[SOGGA] Sr₂La₂ZnW₂O₁₂ (R3̄m, no. 166) (remark: doubtful: it includes the strain energy of another functional's geometry): formation energy per atom = -2.71 eV atom⁻¹
[AM05] MnPdP (P6̄2m, no. 189), 120° spin configuration: density of states N(E) averaged over approximately E_F ± 0.2 eV = 0.601 states/eV per atom, largest atomic spin magnetic moment = 2.999 μB, relative total energy (ferromagnetic start = 0) = 12.70 meV per Mn atom
[r2SCAN meta-GGA] CuOF (Pna2₁, no. 33): density of states N(E) averaged over approximately E_F ± 0.4 eV = 0.384 states/eV per atom, spin polarisation of the electronic states near the Fermi level = -20.79 %, largest atomic spin magnetic moment = 0.926 μB
[HSE06 hybrid DFT] AgH₂OCl (Pmma, no. 51), (001) plane strained biaxially by +2%: theoretical E_g^dir = 2.960 eV, median of the energy distribution of optical transitions = 10.33 eV
[DFT-LDA] Sr2PbSb2 (Cmc21) (remark: doubtful: it includes the strain energy of another functional's geometry): formation energy per atom = -0.76 eV atom⁻¹
[TPSSh] NaLiZnS₂ (P3m1, no. 156): theoretical E_g^dir = 2.814 eV [experimental value: NaLiZnS2 (alloy, P-3m1): band gap = 3.41 eV (UV-Vis transmission)]
[r2SCAN meta-GGA] C12H12N2Te2 (P-1): harmonic average of the effective mass of holes over crystal directions = 1.295 m_0
[PBEsol+SOC] plutonium monoantimonide (PuSb) (P4/mmm, no. 123): magnetic moment = 2.69 μB per atom [experimental value: PuSb (Fm-3m): saturation moment per atom = 0.34 μB (single crystal, 5 K, SQUID magnetization)]
[r2SCAN meta-GGA] copper gallium oxide (CuGaO₂) (Fdd2, no. 43) (remark: doubtful: the average over energy may be far from the value at the Fermi level itself, and can even change the other way): density of states N(E) averaged over approximately E_F ± 0.4 eV = 0.660 states/eV per atom
[PET-OMat-S (machine-learned potential)] In₂SSe₂ (Cc, no. 9): formation energy per atom = -0.53 eV atom⁻¹
[r2SCAN+D3(BJ)] YInS₃ (Cmc2₁, no. 36): theoretical E_g^dir = 2.291 eV
[r2SCAN meta-GGA] Hf₃VFe₄ (P4/mmm, no. 123) (remark: doubtful): volume = 15.0 Å³/atom